DFT results

ZrCo$_6$Ge$_3$Si$_3$ [P-6m2], P = 6 GPa
functional: PET-OMAD-S (machine-learned potential)
cell volume per atom: 11.9 Å³/atom

rhombohedral bismuth ferrite [R3c], biaxial ε$_∥$ = +1.5%, (0001) plane
functional: DFT-PBE
remark: doubtful
m$_e$*: 8.77 mₑ

stannite CZTS
functional: DFT-r2SCAN
calculated smallest valence-to-conduction band gap at the same k-point: 0.334 eV

trigonal Se [P3221], +1.6% biaxial strain in the (10-10) plane
functional: PET-OMat-S+D3(BJ) (machine-learned potential)
cell volume per atom: 25.6 Å³/atom
lab value: unstrained Se (P3121): volume = 27.26 Å³/atom (diffraction)

ordered InP$_{0.5}$As$_{0.25}$Sb$_{0.25}$ [R3m]
functional: PBEsol+D3(BJ)
E$_f$: -0.08 eV/atom

ordered Zn$_{0.5}$Cd$_{0.5}$Te [P-4m2], (001) biaxial strain, ε$_∥$ = +3.6%, ε$_⊥$ = 0
functional: bond-order (force field)
strain-induced change in total energy: 23.45 meV/atom
mean in-plane stress σ$_∥$ (positive = tensile): 3.154 GPa

IrCo2Cu2Al10 [P4mm], +1% biaxial strain in the (001) plane
functional: DFT-PBEsol
lattice parameter a: 4.215 Å
lattice parameter c: 13.32 Å
theoretical density: 4.959 g/cm³
average distance from each atom to its closest neighbor: 2.476 Å
minimum first-shell coordination distance d$_{min}$ of Cu: 2.497 Å
distance from Cu to its farthest first-shell neighbor: 2.726 Å

GeSi$_{11}$ [C222]
functional: GFN1-xTB (tight binding)
cell volume per atom: 17.0 Å³/atom